Simulation summary

compound & space group & expt. & method & remark & formation energy [eV/atom] \\
\hline
orthorhombic MgCdB₄H₁₆ & Cmm2 & - & PET-OMat-S (machine-learned potential) & - & -0.1 \\
orthorhombic HfZrV₂Si₄ & Pmm2 & - & PBEsol & - & -0.5 \\
hexagonal ordered Hg₀.₅Zn₀.₅Te & P6₃mc & - & PBE & - & -0.3 \\
rhombohedral Y₄CdAs₄S & R3m & - & PET-OMat-S (machine-learned potential) & - & -0.9 \\
FeB-type HfSi & Pnma & formation enthalpy = -34 kcal/mol (298 K, listed as formation energy) & r²SCAN & doubtful: it includes the strain energy of another functional's geometry & -0.9 \\
CuSbF2Br2 & Pmn21 & - & PBE+D3(BJ) & - & -1.2 \\
cubic CoPt & Pm3̄m & CoPt (P4/mmm): formation enthalpy = -25 kJ/mol (thermochemical compilation) & PW91 & - & 0.1 \\
MnFeCo3Ni3 & Pmm2 & - & PET-OMat-S (machine-learned potential) & - & 0.0 \\
orthorhombic BaLaCd₁₀ & Pmmm & - & PBEsol & - & -0.2 \\
trigonal PbSiCSn & P3m1 & - & r²SCAN & doubtful: it includes the strain energy of another functional's geometry & 0.5 \\
AuSbO2 & P3m1 & - & PBE & doubtful: it includes the strain energy of another functional's geometry & -0.3 \\
Pd4Ni2Ge3 & Amm2 & - & LDA & - & -0.4 \\
Y2ScAlN4 & P4mm & - & PBEsol & - & -1.6 \\
cubic CoAg & Pm3̄m & - & MACE-MPA-0 (machine-learned potential) & - & 0.6 \\
monoclinic Fe₂Co₂BC & Pm & - & PBEsol & - & 0.0 \\
MgZnSe2 & R3m & - & LAK & - & -1.2 \\